{"compound": "Al2InB2N5", "space_group": "Imm2", "method": "optPBE-vdW", "V/N [Å³/atom]": 9.4}
{"compound": "In4Bi", "space_group": "P-3m1", "method": "HISS", "V/N [Å³/atom]": 27.7}
{"compound": "LaCuSnS3 (lanthanum copper tin sulfide)", "space_group": "P2_1/m", "system": "+1% biaxial strain in the (001) plane", "method": "CHGNet 0.3.0 (machine-learned potential)", "V/N [Å³/atom]": 25.0}
{"compound": "CoN (cobalt nitride)", "space_group": "F-43m", "system": "at 3 GPa", "method": "rSCAN", "V/N [Å³/atom]": 9.3}
{"compound": "rocksalt InN", "space_group": "Fm-3m", "system": "+3% uniaxial strain along [110]", "method": "optB88-vdW", "V/N [Å³/atom]": 13.5, "experiment": "unstrained InN (P63mc): volume = 15.39 Å³/atom (diffraction)"}
{"compound": "LiBF4", "space_group": "Cmcm", "method": "DFT-r2SCAN", "V/N [Å³/atom]": 10.3, "experiment": "LiBF4 (P3121): volume = 12.67 Å³/atom (200 K, diffraction)"}
{"compound": "Ru5Ge (ruthenium germanide)", "space_group": "P2/m", "method": "DFT-HSE06", "V/N [Å³/atom]": 13.6}
{"compound": "GaAgCaSe2S", "space_group": "P1", "method": "PET-OMat-S (machine-learned potential)", "V/N [Å³/atom]": 25.2}
{"compound": "Hg2SeTe", "space_group": "R3m", "system": "+3% biaxial strain in the (11-20) plane", "method": "Stillinger-Weber (force field)", "V/N [Å³/atom]": 31.7}
{"compound": "CuAsTe", "space_group": "P-3m1", "method": "DFT-PBEsol", "V/N [Å³/atom]": 24.4}
{"compound": "Li2BaTiO4 (lithium barium titanium oxide)", "space_group": "I-42m", "system": "-0.75% uniaxial strain along [001]", "method": "DFT (LDA)", "V/N [Å³/atom]": 12.5}
{"compound": "AuSn intermetallic", "space_group": "P6/mmm", "method": "AM05", "V/N [Å³/atom]": 23.5, "experiment": "AuSn (P63/mmc): volume = 22.35 Å³/atom (diffraction)"}
{"compound": "Sr2SnO4", "space_group": "Cmce", "system": "at 5 GPa", "method": "rigid-ion Morse (force field)", "remark": "doubtful", "V/N [Å³/atom]": 14.4}
{"compound": "Sr4SbBr5", "space_group": "C2/m", "method": "r2SCAN+D3(BJ)-ATM", "V/N [Å³/atom]": 37.4}
{"compound": "Co2SrB2N", "space_group": "I4/mmm", "system": "at 5 GPa", "method": "PET-OMat-S (machine-learned potential)", "V/N [Å³/atom]": 10.8}
{"compound": "CaZnO2", "space_group": "R-3m", "method": "DFT-r2SCAN", "V/N [Å³/atom]": 16.1}